[r2SCAN+rVV10] IrTe₇Cl₇ (No. 2): average volume per atom = 28.5 Å^3/atom
[DFT (r2SCAN)] Nb₃GaN (No. 63): average volume per atom = 14.5 Å^3/atom
[r2SCAN+rVV10] UBrCl₄ (No. 2): average volume per atom = 30.6 Å^3/atom
[DFT (r2SCAN)] CoPtZn₂ (No. 225): average volume per atom = 13.3 Å^3/atom
[DFT (r2SCAN)] beta-Rb₂C₂O₄: average volume per atom = 16.1 Å^3/atom [observed: volume 16.09 Å³/atom (diffraction)]
[DFT (r2SCAN)] Pr₂Co₁₂P₇ (No. 174): average volume per atom = 12.4 Å^3/atom
[DFT (r2SCAN)] Ce(CN₂)Br (No. 11): average volume per atom = 16.6 Å^3/atom
[DFT (r2SCAN)] MgFe₂Pd₈ (No. 12): average volume per atom = 14.7 Å^3/atom